Calculated properties

InGaAl2Sb4 (space group P1), Cm order with 46% unlike pairs
functional: PET-OMAD-S+D3(BJ) (machine-learned potential)
cell volume per atom: 29.2 Å3/atom

Ge15Si (space group Pm), at 1 GPa
functional: Tersoff (force field)
cell volume per atom: 22.2 Å3/atom

HfTaSi2 (space group Pmm2), at 2.5 GPa
functional: DFT (r2SCAN)
cell volume per atom: 16.2 Å3/atom

kesterite Cu2ZnSnSe4 (space group I-4), +2% biaxial strain in the (100) plane
functional: DFT (PBEsol)
cell volume per atom: 23.0 Å3/atom
measured: unstrained Cu2ZnSnSe4 (I-42m): volume 22.93 Å³/atom (diffraction)

wurtzite cadmium selenide (space group #186), uniaxially strained by +1% along [0001]
functional: DFT-LDA
cell volume per atom: 27.1 Å3/atom
measured: unstrained CdSe (P63mc): volume 28.05 Å³/atom (diffraction)

trigonal tantalum carbide (space group #156)
functional: DFT (PBEsol)
cell volume per atom: 13.6 Å3/atom
measured: TaC (Fm-3m): volume 11.04 Å³/atom (diffraction)

monoclinic Ni₅Ge₃ (space group #15), at 5 GPa
functional: DFT (PBEsol)
cell volume per atom: 11.7 Å3/atom

SrHfNi4Si4 (space group C2/m)
functional: DFT (PBEsol)
cell volume per atom: 14.5 Å3/atom

monoclinic Ti₅Te₂Se₂ (space group #12)
functional: DFT (PBEsol)
cell volume per atom: 18.9 Å3/atom

rhombohedral Mg₂CdZn₂O₅ (space group #160), uniaxially strained by -3% along [0001]
functional: PET-OMAD-S (machine-learned potential)
cell volume per atom: 12.5 Å3/atom

monoclinic ZrTi₅C₂N₂ (space group #5)
functional: vdW-DF2
cell volume per atom: 13.0 Å3/atom

orthorhombic ErCr₆Sn₆ (space group #65)
functional: DFT (PBE)
cell volume per atom: 18.7 Å3/atom